Task: estimate the PET-OMat-S (machine-learned potential) result for yavapaiite-type BaMoP2O8 (biaxial ε_∥ = -1%, (001) plane).
Answer: energy relative to the unstrained cell 1.163 meV/atom and mean in-plane stress, positive in tension -1.285 GPa

Q: What does PET-OMat-S (machine-learned potential) give for scotlandite (PbSO3)?
A: The volume is 15.4 Å³ per atom.
Measurements on it find a volume of 14.77 Å³/atom (diffraction).

Task: estimate the PBE+D3 result for Sb4S4BrI3 in Pm (+1% uniaxial strain along [001]).
Answer: hole mass (harmonic mean over directions) 1.003 m_e

Q: What does r²SCAN give for Sc2InN3 in Immm (remark: doubtful: it includes the strain energy of another functional's geometry)?
A: The energy of formation is -1.42 eV per atom.

Task: estimate the MACE-MPA-0 (machine-learned potential) result for ScCu2GaO4 in P312.
Answer: energy of formation -1.96 eV per atom

Task: estimate the rev-vdW-DF2 result for ordered MgSe0.75S0.25 in Pm-3m ([001], [110] shear strain component = +1.2%).
Answer: energy relative to the unstrained cell 0.422 meV/atom and shear stress 0.569 GPa

Task: estimate the LDA result for PbSi2 in P3m1.
Answer: density of states within about 0.2 eV of the Fermi level 0.109 states/eV per atom

Task: estimate the HSE06@PBE result for SiGe2N4 in P21/m.
Answer: theoretical smallest direct gap 4.309 eV